crystal; symmetry; system; theory; mean atomic volume [Å³/atom]; lab value
Mg₂SSe; P3m1, no. 156; +2% uniaxial deformation along [0001]; SevenNet-l3i5+D3(BJ) (machine-learned potential); 24.2; -
Fe₈ZnMn₃O₁₆; R3m, no. 160; -; PBE+U; 11.4; -
Al4PAs3; Cm; -; rSCAN; 22.2; -
ScInN2; R-3m; +3.6% biaxial strain in the (0001) plane; GGA-PBE; 13.1; -
Al₂YBN₄; Cm, no. 8; pressure: 6 GPa; PET-MAD-S 1.6+D3(BJ) (machine-learned potential); 9.4; -
Ge₃Sb₄; P31c, no. 159; -; r²SCAN; 31.5; -
Sn₄Ge₃Si₅; Cm, no. 8; -1% (010) biaxial strain; revPBE; 28.9; -
SiGe₃O₈; Pmmm, no. 47; -; GGA-PBE; 9.2; -
CsCl-type CsF; Pm-3m; -; PBE+SOC; 25.0; CsF (Fm-3m): volume = 27.11 Å³/atom (diffraction)
Hg₂Cd₂S₃Te; P3m1, no. 156; -; GGA-PBE; 28.9; -
GaIn₃N₄; C2/m, no. 12; -; GFN1-xTB (tight binding); 13.4; -
NiPtSi₂; Pmn2₁, no. 31; +3% uniaxial deformation along [010]; PET-OMAD-S (machine-learned potential); 13.5; -
InBPAs; Ima2, no. 46; -; PET-OMat-S (machine-learned potential); 19.4; -
Al₂Sc₂YN₅; I4mm, no. 107; -; DFT-LDA; 10.8; -
indium sulphide; R3̄m, no. 166; -1.5% (0001) biaxial strain; PET-OMat-S+D3(BJ) (machine-learned potential); 21.8; unstrained In2S3 (R-3c): volume = 21.83 Å³/atom (diffraction)
Hf₃ZrO₈; C2/m, no. 12; -; MACE-MPA-0 (machine-learned potential); 14.4; -
indium sesquioxide; C2/m, no. 12; -; r²SCAN; 13.3; In2O3 (R-3c): volume = 12.61 Å³/atom (diffraction)
NbBiLi₂O₆; R3, no. 146; +1% (101̄0) biaxial strain; GGA-PBE; 11.6; -
PtCoSi; F-43m; -; PET-OMat-S (machine-learned potential); 14.0; -
Ni₅Ca; P6/mmm, no. 191; -; GGA-PBE; 13.9; -
Cu₃AuO₂; R3̄m, no. 166; -; GGA-PBEsol; 13.7; -
InBN2; P-3m1; -; rVV10; 13.9; -
WV₂NbSi₈; Pmmm, no. 47; pressure: 4 GPa; GGA-PBE; 13.3; -
Al₄SbAs₃; P4̄3m, no. 215; -; PET-MAD-S 1.6 (machine-learned potential); 24.5; -
CdZn2Se3; Cm; Imm2 order; Stillinger-Weber (force field); 24.3; -
Ge₇Si; C2/m, no. 12; +0.5% (001) biaxial strain; DFT-LDA; 21.7; -
BeK₄P₂; R3̄m, no. 166; -; GGA-PBE; 32.7; volume = 32.36 Å³/atom (diffraction)
InLiO; P4/mmm; -; DFT-LDA; 12.8; -
Sn₂Cu₃Li; P3̄m1, no. 164; -; AM05; 17.9; -
PtHfS₄; P2/m, no. 10; -; PET-MAD-S 1.6+D3(BJ) (machine-learned potential); 20.5; -
B2 RuTi; -; pressure: 2.5 GPa; r²SCAN; 14.3; RuTi (Pm-3m) at ambient pressure: volume = 14.42 Å³/atom (diffraction)
fcc cadmium metal; -; -; GGA-PBE; 23.0; Cd (P63/mmc): volume = 21.59 Å³/atom (diffraction)